Simulation summary

At the LAK level, rock-salt SnSb [Fm-3m] shows a volume of 31.2 Å³/atom. Experiment gives it a volume of 28.79 Å³/atom (diffraction). At the PBE+D3(BJ) level, AlGaIn2O6 [#8] (under biaxial strain of -2% in the (001) plane) shows a computed smallest direct gap of 1.580 eV.